How well do first-principles methods describe B2 LuMg?

Volume
- calculated, optB88-vdW: 25.02 Å³/atom
- calculated, PET-MAD-S 1.6 (machine-learned potential): 25.49 Å³/atom
- calculated, WC: 24.71 Å³/atom
- calculated, PET-OMAD-S (machine-learned potential): 24.58 Å³/atom
- calculated, LDA: 23.62 Å³/atom
- calculated, PBEsol: 24.9 Å³/atom
- calculated, r2SCAN: 25.69 Å³/atom
- calculated, CHGNet 0.3.0 (machine-learned potential): 25.97 Å³/atom
- calculated, PBE: 25.83 Å³/atom
- calculated, MACE-MPA-0 (machine-learned potential): 26.01 Å³/atom
- calculated, PBE+D3(BJ): 24.62 Å³/atom
- calculated, vdW-DF-cx: 25.01 Å³/atom
- calculated, PET-OMat-S (machine-learned potential): 25.88 Å³/atom
- measured: 25.89 Å³/atom (diffraction)
- measured: 25.33 Å³/atom (diffraction)

Lattice constant a
- calculated, PBEsol: 3.679 Å
- calculated, r2SCAN: 3.718 Å
- calculated, PBE: 3.725 Å
- measured: 3.727 Å (diffraction)